DFT results

r2SCAN meta-GGA run on D022 tantalum trialuminide finished: B0 = 143 GPa
r²SCAN+U run on Ti₂FeMnO₆ [P1] finished: B0 = 180 GPa
r2SCAN meta-GGA run on trigermanium tetranitride [I4̄3d] finished: B0 = 206 GPa; vs experimental value: Ge3N4 (Fd-3m): bulk modulus 254 GPa (room-temperature compression curve)
r²SCAN+rVV10 run on Sm3Sc(HO2)(SeO4)4(OH)3·4H2O [P1] finished: B0 = 50 GPa
r²SCAN+rVV10 run on alpha-dibismuth tritelluride finished: B0 = 29 GPa; vs experimental value: bulk modulus 37.4 GPa (at room temperature)
r²SCAN+U run on NiCr2O7 [R-3] finished: B0 = 26 GPa
r2SCAN meta-GGA run on SnCoHo [Pnma] finished: B0 = 80 GPa
r2SCAN meta-GGA run on Pd2SbAs2P [Pca21] finished: B0 = 106 GPa
r²SCAN+U run on MnWO4 [Cmcm] finished: B0 = 57 GPa; vs experimental value: MnWO4 (P2/c): bulk modulus 131 GPa (single crystal, high-pressure single-crystal diffraction of Macavei and Schulz)
r2SCAN meta-GGA run on Sc₄P₃ [R3̄m] finished: B0 = 76 GPa
r2SCAN meta-GGA run on Ta₂SnO₆ [P2₁/m] finished: B0 = 45 GPa
r2SCAN meta-GGA run on MgNdSi₂ [I4₁/amd] finished: B0 = 78 GPa